Comparing methods with experiment: Curie temperature

ilmenite-type NiMnO3 (R-3)
- measured: 164 °C, or 437 K (ilmenite)
- measured: 435 K
- calculated, r2SCAN+U fit to orders, Monte Carlo: 242 K

PdPtF6 (R-3)
- measured: 25 K
- calculated, r2SCAN: 51 K

PtF3 (R-3)
- measured: 16 K (LiSbF6 type, magnetization)
- calculated, r2SCAN: 48 K

pyrochlore Mn2In2O7
- measured: 121 K (roughly, from the spontaneous magnetisation)
- calculated, HSE06 fit to orders, Monte Carlo, by the fit to orders in HSE06: 121 K
- calculated, r2SCAN+U: 131 K

rhombohedral Cr2S3 (R-3)
- measured: 120 K (rhombohedral)
- calculated, r2SCAN: 95 K

alpha-LiFe5O8
- measured: 645 °C, or 918 K
- measured: 943 K (ordered structure)
- calculated, r2SCAN: 929 K
- calculated, r2SCAN linear response, Monte Carlo: 932 K

GdF3 (Pnma)
- measured: 1.25 K (β-YF3 type)
- calculated, r2SCAN: 0.98 K

quadruple perovskite CaCu3Mn4O12
- measured: 355 K (by magnetisation, on a polycrystal)
- calculated, r2SCAN: 202 K